Calculations on a neutral vacancy on the Si sublattice (V_Si) (site 3 of 6) in ordered Si₀.₅Ge₀.₅ (space group P3m1) (36-atom supercell, Si-rich conditions) with SCAN (remark: doubtful: it includes the strain energy of another functional's geometry) yield a ΔE_f of 3.08 eV. Calculations on α-quartz GeO2 (space group P3221) with DFT (LDA) yield a V/N of 12.8 Å^3/atom. Experimentally, GeO2 (P3221) has a volume of 13.53 Å³/atom (diffraction). Calculations on a (112̄0)-oriented wurtzite CdO surface (film thickness 5.5 Å) with r2SCAN+rVV10 (remark: doubtful: it includes the strain energy of another functional's geometry) yield an E_surf of 1.11 J/m2. In experiments on CdO (Fm-3m), the mean surface energy is 0.5 J/m² (rough surface enthalpy from heat of dissolution of powder, heat of solution calorimetry). Calculations on Cl incorporated on the O sublattice (Cl_O) (site 1 of 2) in TaCs₃O₈ (space group I4̄2m) (substituted fraction x = 1/16) with DFT (LDA) (remark: doubtful: it includes the strain energy of another functional's geometry) yield a substitution energy E_sub of 0.14 eV. Calculations on a (110)-oriented KI surface (space group Pm3̄m) (film thickness 15.4 Å) with DFT-PBE yield an E_surf of 0.12 J/m2. Measurements on KI (Fm-3m) find a surface energy of 0.139 J/m² ((001) face, extrapolated to 0 K, cleavage or contact angle). Calculations on a (100)-oriented Mo₂Ti₂CN surface (space group I4̄m2) (film thickness 6.4 Å) with PET-OMAD-S (machine-learned potential) yield an E_surf of 2.11 J/m2. With DFT (LDA), we obtain for a (100)-oriented ordered FeSe₀.₅Te₀.₅ surface (space group Pmmn) (film thickness 5.8 Å) a near-Fermi-level density of states (DOS, window half-width ≈ 0.2 eV) of 1.129 states/eV per atom, a spin polarization near the Fermi level of -46.03 % and a highest spin moment of any atom of 1.468 μ_B. With DFT-PBE, we obtain for a neutral vacancy on the Ta sublattice (V_Ta) in TiSiTaC₃ (space group Imm2) (supercell size: 30 atoms) a near-Fermi-level density of states (DOS, window half-width ≈ 0.4 eV) of 0.159 states/eV per atom. Calculations on a thin film exposing the (100) face of NbTiO₄ (~13 Å thick ({110} of the parent tetragonal lattice), outermost O replaced by S) with HSEsol yield a net magnetization of 0.08 μ_B/atom. Calculations on a (112̄0)-oriented ordered PbS₀.₅Se₀.₅ surface (space group R3̄m) (film thickness 4.3 Å) with DFT-PBEsol yield an E_surf of 0.32 J/m2. Calculations on a 2D sheet of Sn₂GeSe₆ (space group C2/m) (layer number N = 1) with PBE+D3(BJ) yield an electron effective mass of 0.32 m0. With DFT-PBE, we obtain for the (100) surface of Pb4SnSe5 (space group I4/mmm) (4.3 Å film) an ionisation energy of 4.52 eV.